Calculated properties

Task: estimate the HSE06 result for CaZrO3 (Cmcm).
Answer: calculated band gap 4.63 eV

Task: estimate the r2SCAN+rVV10 result for cubic NaBaHgSb (F4̄3m).
Answer: formation energy -0.80 eV per atom

Q: What does HSE06 give for orthorhombic CaYC₄ (Cmmm) (uniaxial strain ε = +3% along [001])?
A: The calculated band gap is 0.00 eV.

Q: What does r2SCAN give for triclinic Au₆ZnCu₂ (P1̄)?
A: The density of states within about 0.4 eV of the Fermi level is 0.278 states/eV per atom and the highest zone-centre vibration of the computed cell is 184.6 cm⁻¹.

Q: What does HSE06 give for L10 MnPd (P4/mmm) (+3% uniaxial strain along [001])?
A: The magnetic moment is 0.00 μB per atom.

Q: What does PBEsol give for cubic TiNbVW (F4̄3m) (biaxially strained by +1.5% in the (001) plane)?
A: The volume is 15.7 Å³ per atom.

Q: What does PBEsol give for AlGeO3 (P-31m) (at 2.5 GPa) (remark: without LO-TO splitting)?
A: The highest zone-center phonon is 804 cm⁻¹.

Task: estimate the PET-OMat-S+D3(BJ) (machine-learned potential) result for monoclinic HfZrNiS₄ (Cm) (biaxially strained by +1% in the (001) plane).
Answer: lowest optical phonon at the zone centre (negative if imaginary) 96.10 cm⁻¹

Task: estimate the LDA result for tetragonal RuSn₂ (I4/mcm) (biaxially strained by +2% in the (110) plane).
Answer: density of states within about 0.2 eV of the Fermi level 0.620 states/eV per atom, energy relative to the unstrained cell 11.56 meV/atom and mean in-plane stress, positive in tension 4.659 GPa

Q: What does r2SCAN give for trigonal SnGeSiO₆ (P312)?
A: The calculated smallest direct gap is 3.151 eV.

Task: estimate the LDA result for tetragonal AgCu₂SiS₄ (I4̄2m).
Answer: density of states within about 0.2 eV of the Fermi level 0.684 states/eV per atom

Task: estimate the GFN1-xTB (tight binding) result for wurtzite AlAs (P6₃mc) (uniaxial strain ε = -1.2% along [0001]).
Answer: volume 21.6 Å³ per atom
Experiment gives unstrained AlAs (F-43m) a volume of 22.67 Å³/atom (diffraction).

Q: What does r2SCAN give for FeB-type HfSi?
A: The formation energy is -0.86 eV per atom.
In the lab, it shows a formation enthalpy of -142 kJ/mol (298 K).

Q: What does SevenNet-l3i5 (machine-learned potential) give for rhombohedral InAlSb₂ (R3m)?
A: The volume is 33.3 Å³ per atom.

Q: What does vdW-DF-cx give for rhombohedral Cd₂Mg₅O₇ (R3m)?
A: The calculated band gap is 0.35 eV.

Task: estimate the HSE12 result for cubic Zr₆AgIn (Pm3̄).
Answer: volume 21.9 Å³ per atom